Computed values

tetragonal WSi<sub>2</sub> [#139], under biaxial strain of -1% in the (001) plane by PBE => volume 13 Å³ per atom [experimental value: unstrained WSi2 (I4/mmm): volume 13.48 Å³/atom (diffraction)]
CsGeVO₄ [Pnma] by PBE+U => lattice constant a 9.241 Å, lattice constant b 5.916 Å, lattice constant c 10.17 Å